Calculated properties

Formula	Space group	Case	Theory	Remark	Result	observed
B2 ZrRh	-	-	r²SCAN	-	elongation of the crystal's equilibrium form 1; degree of flatness of the equilibrium particle shape 1; weighted surface energy γ̄ (Wulff shape) 1.513 J/m2; formation energy at a particle size of 5 nm -0.581 eV/atom; degree of sphericity of the equilibrium crystal habit 0.94	-
barium gallium oxide Ba5Ga6O14	No. 36	(111) facet	r²SCAN	-	surface energy 0.75 J/m2	-
Zr2Nb2Rh intermetallic	No. 139	-	r²SCAN	-	formation energy per atom -0.36 eV/atom	-
Ni3PdSi4	P21/m	-	r²SCAN	-	mean atomic volume 12.6 Å^3/atom	-
scandium lead phosphide Sc2PbP	No. 166	-	r2SCAN+rVV10	-	crystal density 6.19 g/cm3; signed distance to the hull of all other phases (positive above) -4 meV/atom; cohesive energy 4.91 eV/atom; DOS(EF) 0.35 per eV per atom	-
thallium tin bromide Tl6SnBr8	No. 225	-	r2SCAN+rVV10	-	shear modulus of elasticity 6 GPa; E 17 GPa	-
cesium cadmium telluride Cs2Cd3Te4	No. 72	-	GGA-PBEsol	-	mean atomic volume 37.3 Å^3/atom	volume 37.08 Å³/atom (diffraction)
α-HgS	-	-	an optimally tuned hybrid with spin-orbit coupling	-	calculated energy band gap 2.36 eV	band gap 2.1 eV (red HgS)
lanthanum vanadium oxide LaVO4	No. 88	-	r²SCAN	-	shear modulus of elasticity 48 GPa; E 128 GPa	-
W7Mo24Zn intermetallic	No. 225	-	r²SCAN	-	net spin moment 0.00 μB per atom	-
copper indium oxide Cu2InO4	No. 12	-	r²SCAN	-	shear modulus of elasticity 52 GPa; E 135 GPa	-
Ba3Rh(CN)3	No. 176	(10-10) facet	r²SCAN	-	surface energy 0.48 J/m2	-
KSbTe2	No. 166	(10-17) facet	r²SCAN	-	surface energy 0.24 J/m2	-
LiSc2Au3 intermetallic	No. 123	-	r²SCAN	-	net spin moment 0.00 μB per atom	-
orthorhombic ErVO3	-	-	r²SCAN	-	crystal density 8.05 g/cm3; signed distance to the hull of all other phases (positive above) -35 meV/atom	-
Bi4SbS7	No. 8	(001) facet	RPBE	relaxed again to a c axis 14% longer than its try's	H adsorption energy (RPBE) 0.28 eV	-